DFT results

Sr2Bi2S5 in P-3m1, no. 164 was studied in DFT (r2SCAN), where its bulk modulus equals 28 GPa.

Within r2SCAN+rVV10, FeB-type EuCu is found to have a shear modulus of 18 GPa and a Young's modulus of 48 GPa.

Within derived from a search for surface states (r2SCAN), MgGa2SiN4 in I-42m, no. 121 (remark: may differ on a face or cut of like energy) is found to have a share of the crystal's semilocal gap that the face keeps of 76 %.

Within r2SCAN+rVV10, Y2TeSe2 in Immm, no. 71 is found to have a shear modulus of 24 GPa and a Young's modulus of 61 GPa.

Within r2SCANh, BiCu16Ga15Te16S16 in P1, no. 1 is found to have a computed band gap of 1.56 eV.

Within DFT (r2SCAN), CoGaAl in Pnma, no. 62 is found to have a root-mean-square Fermi velocity of 4.11 10⁵ m/s, a plasma frequency along a of 3.06 eV, a plasma frequency along b of 4.69 eV and a plasma frequency along c of 2.85 eV.

The (110) surface of YCu9Sn2 in P4/mbm (slab: large) was studied in RPBE, where its adsorption energy of O by RPBE equals -0.35 eV.

Within DFT (r2SCAN), the (001) surface of Y5Sn4 in Cmce is found to have a surface energy of 1.04 J/m2.

Within r2SCAN, of the electrons alone, at long wavelengths, Zn3Mo2O9 in P21/m is found to have a refractive index of 1.867 and a birefringence of 0.052.

AlTi4N3 MAX phase was studied in r2SCAN, Reuss's bound at 300 K, where its Reuss bulk modulus at 300 K by r2SCAN equals 202.9 GPa. Experiment gives it a bulk modulus of 216 GPa (MAX phase).

CaSc2Se4(011) in P2/m, no. 10 was studied in DFT (r2SCAN), where its surface energy equals 0.57 J/m2.

MgZrN2 in I4_1/amd, no. 141 was studied in DFT (r2SCAN), where its binding energy of a hydrogen-like donor equals 2.2 meV, its orbital radius of a hydrogen-like donor equals 63.4 Å and its static permittivity that screens a point charge equals 50.7.

Gd3InO(100) in Pm-3m, no. 221 was studied in r2SCAN+rVV10, where its surface energy equals 1.23 J/m2.

Within r2SCAN+U, Ni13Al4Sb2Si2O28 in C2/m, no. 12 is found to have a shear modulus of 61 GPa and a Young's modulus of 164 GPa.

Within DFT (r2SCAN), the (10-11) surface of Cu3VSe3S in R3m (remark: may be polar) is found to have a surface energy of 0.64 J/m2.

(SeF6)11(TeF6) in P-3, no. 147 was studied in optB86b-vdW, where its computed band gap equals 4.02 eV.

Within DFT (r2SCAN), Ni7PdSi8(-111) in P-1, no. 2 is found to have an adsorption energy of H2O by r2SCAN of -0.56 eV, an adsorption energy of NH3 by r2SCAN of -1.08 eV and an adsorption energy of H2O less that of NH3 by r2SCAN of 0.518 eV.

LiMoS2 in P-1, no. 2 was studied in DFT (r2SCAN), where its shear modulus equals 57 GPa and its Young's modulus equals 139 GPa.

Within r2SCAN+U, the (001) surface of triclinic CuWO4 in P-1 is found to have an ionization energy of 7.43 eV.

Within DFT (r2SCAN), a neutral vacant N site (VN) in ScHf3N4 in Cmmm, no. 65 (N-rich) is found to have a defect formation energy of 3.78 eV.

half-Heusler ScNiSb was studied in hybrid DFT (HSE06), where its computed least direct gap equals 1.55 eV and its computed band gap with spin-orbit coupling equals 0.35 eV. Experiment gives ScNiSb (F-43m) a band gap of 0.38 eV (Arrhenius fit of resistivity).

Within DFT (r2SCAN), Ba8SrAg6 in R-3, no. 148 is found to have a volume of 41.0 Å³/atom.

wurtzite magnesium telluride(11-20) was studied in DFT (r2SCAN), where its surface energy equals 0.35 J/m2.

Na2Sn2Se3 in I2_13, no. 199 was studied in hybrid DFT (HSE06), where its computed least direct gap equals 1.30 eV and its computed band gap with spin-orbit coupling equals 1.07 eV.

Within DFT (r2SCAN), the (10-1) surface of Ti6ON5 in C2/m is found to have a surface energy of 1.51 J/m2.

Cs8K8Pb15PdCl48 in P1, no. 1 was studied in hybrid DFT (HSE06), where its computed band gap equals 1.81 eV.

GeSbSe in C2/m, no. 12 was studied in G0W0 with spin-orbit coupling, where its computed band gap equals 0.71 eV.

Ga24MoB7N32 in P1, no. 1 was studied in hybrid DFT (HSE06), where its computed band gap equals 2.53 eV.

Nb3WMo6(011) in P2_1/m, no. 11 was studied in DFT (r2SCAN), where its surface energy equals 3.30 J/m2.

Within r2SCAN+rVV10, a Cd interstitial defect (Cd_i) in AgIn3P2Te2 in P-4m2, no. 115 (remark: with one Ag atom pushed out of its site, may include the filling of a band, with the framework broken) is found to have a binding energy of one added Cd atom of -1.55 eV.

Ca16CoSi7O32 in P1, no. 1 was studied in r2SCAN0 (remark: the magnetic order is undecided), where its largest atomic moment equals 3.10 μB and its magnetisation equals 0.09 T.

Within DFT (r2SCAN), α-tin monosulfide in Pnma, no. 62 (temperature: 300, carriers: holes, doping: 19) is found to have an electronic permittivity, as AMSET was given it of 12.4.